Task: estimate the r2SCAN-L result for In replacing Zn (site 4 of 6) in Zn6S3Se2Te in P3m1 (sublattice concentration 1/18).
Answer: calculated largest gap near EF 0.344 eV and calculated energy separation between the highest filled and lowest empty states 0.000 eV

Q: What does GGA-PBEsol give for S replacing As in In4N2AsSb in Pmm2 (sublattice concentration 1/4)?
A: The electronic density of states near the Fermi level (within about 0.4 eV) is 0.245 states/eV per atom.

Q: What does PBE0 give for N replacing O in BeCdO2 in I-42d (dopant: N, 3.12%)?
A: The calculated largest gap near EF is 2.838 eV, the calculated energy separation between the highest filled and lowest empty states is 2.838 eV, the net magnetic moment of the simulation cell (spin only) is 1 μB and the maximum site-projected spin moment is 0.556 μB.

Task: estimate the r²SCAN result for Cr16Si2Al9 in Fmm2 (pair in the far arrangement).
Answer: electronic density of states near the Fermi level (within about 0.4 eV) 0.726 states/eV per atom and pair interaction energy (negative = attractive) 0.105 eV

Q: What does HSE06 give for RhIn2 in I4/mcm?
A: The electronic density of states near the Fermi level (within about 0.2 eV) is 0.375 states/eV per atom.

Q: What does r²SCAN give for GaGe2Sb in I-42d?
A: The formation enthalpy is 0.0 eV/atom.

Q: What does LDA give for InGaAl3P5 in R3m (remark: doubtful: it includes the strain energy of another functional's geometry)?
A: The formation enthalpy is -0.5 eV/atom.

Q: What does optB86b-vdW give for the (001) VPd surface in P4/nmm (5.9 Å thin film) (remark: doubtful)?
A: The electronic density of states near the Fermi level (within about 0.2 eV) is 1.426 states/eV per atom.

Q: What does HSE06 give for Ta substituting for Hf in BaHfN2 in P4/nmm (1 in 8) (remark: doubtful: the k-mesh, or the interpolation on it, may be too coarse)?
A: The calculated largest gap near EF is 1.767 eV, the net magnetic moment of the simulation cell (spin only) is 0.000 μB and the maximum site-projected spin moment is 0.000 μB.
In the lab, undoped BaHfN2 (P4/nmm) shows a band gap of 2.17 eV (polycrystal, optical absorption edge).

Task: estimate the rVV10 result for AlCl3 in R-3 (remark: doubtful).
Answer: electron band mass 0.47 m0

Q: What does HSE06 give for the (100) Co2Ni8Zn surface in C2/m (12.2 Å thin film)?
A: The magnetic moment per atom is 1.0 Bohr magnetons per atom.

Task: estimate the PBEsol+U result for Ruddlesden–Popper Sr3Ti2O7.
Answer: calculated largest gap near EF 2.270 eV and calculated energy separation between the highest filled and lowest empty states 2.270 eV
Experimentally, it has a band gap of 3.44 eV (powder, 295 K, diffuse reflectance).

Q: What does r2SCAN+rVV10 give for Lu replacing Sn in CdI2-type SnSe2 (sublattice concentration 1/9)?
A: The calculated largest gap near EF is 0.606 eV and the calculated energy separation between the highest filled and lowest empty states is 0.000 eV.
Experimentally, undoped SnSe2 (P-3m1) has a band gap of 1.02 eV.

Task: estimate the PET-OMAD-S (machine-learned potential) result for HfWC in P31m.
Answer: c44 140.7 GPa and ν_VRH 0.271

Q: What does GGA-PBEsol give for the (10-10) Mn5Rh surface in P-62m (3.8 Å thin film) (remark: doubtful: the cells may differ in a second way, such as a distortion that only some of them made, so their differences needn't come from the stated change)?
A: The height difference between the highest and lowest nuclei in the film is 3.027 Å.

Q: What does HSE06 give for the (11-20) SrMgIrO6 surface in P312 (7.8 Å thin film)?
A: The calculated Eg is 0.0 eV.

Q: What does TM give for Ca2ZrPd9 in P4/mmm?
A: The electronic density of states near the Fermi level (within about 0.4 eV) is 0.682 states/eV per atom.

Q: What does r²SCAN give for the (110) PdAg2GaF6 surface in P-1 (9.7 Å thin film) (remark: doubtful: the cells may differ in a second way, such as a distortion that only some of them made, so their differences needn't come from the stated change)?
A: The electron work function is 6.1 eV.

Q: What does HSE06 give for neutral antisite Mo on the Hf sublattice in Hf2Mo4CN5 in C2 (36 atoms per supercell)?
A: The electronic density of states near the Fermi level (within about 0.4 eV) is 0.271 states/eV per atom.

Q: What does r²SCAN give for Ca6NiSb2 in P-62m?
A: The formation enthalpy is -0.7 eV/atom.

Task: estimate the r2SCAN+D3(BJ)-ATM result for the (10-10) Cu5In surface in P-62m (15.9 Å thin film).
Answer: surface energy 1.9 J/m²

Task: estimate the GGA-PBEsol result for Mg5ZnGa6 in Immm.
Answer: K0 54 GPa

Task: estimate the r²SCAN result for Nb substituting for Ti in Ti2Rh6B in Fm-3m (1 in 8).
Answer: energy of substitution 0.6 eV

Q: What does r²SCAN give for Sc2HfIn in P4/mmm?
A: The electronic density of states near the Fermi level (within about 0.4 eV) is 0.918 states/eV per atom.

Q: What does mBEEF give for an ultrathin sheet of ScSbSe2Te in Cm (2 ML) (remark: doubtful)?
A: The EA is 4.7 eV.

Q: What does HSE06 give for an ultrathin sheet of NbO2I?
A: The lattice constant a is 3.747 Å, the unit-cell parameter b is 3.934 Å and the geometric thickness (center to center of the outermost atoms) is 7.297 Å.

Q: What does TPSS give for Ca2CdAsSb in Cmc21?
A: The average volume per atom is 28 Å³ per atom.

Q: What does mBEEF give for Ta2Ti2Cu3 in P3m1?
A: The formation enthalpy is 0.0 eV/atom.

Q: What does r²SCAN give for a neutral Mg-on-Zn antisite (site 1 of 2) in MgZn2Te3 in Cmc21 (24-atom cell, from the pure elements)?
A: The formation energy is -0.9 eV.

Q: What does r²SCAN give for Ru3Co2Cu in Amm2 (remark: doubtful: it includes the strain energy of another functional's geometry)?
A: The formation enthalpy is 0.2 eV/atom.

Task: estimate the PET-MAD-S 1.6 (machine-learned potential) result for Cs substituting for Fr in Fr2Pd3Te4 in Fmmm (1 in 8).
Answer: energy of substitution -0.2 eV

Task: estimate the HSE06 result for Te substituting for S (next to 1 Ga, 1 Mg and 2 Sc) in MgScGaS4 in Imma (1 in 16).
Answer: calculated largest gap near EF 0.838 eV and calculated energy separation between the highest filled and lowest empty states 0.838 eV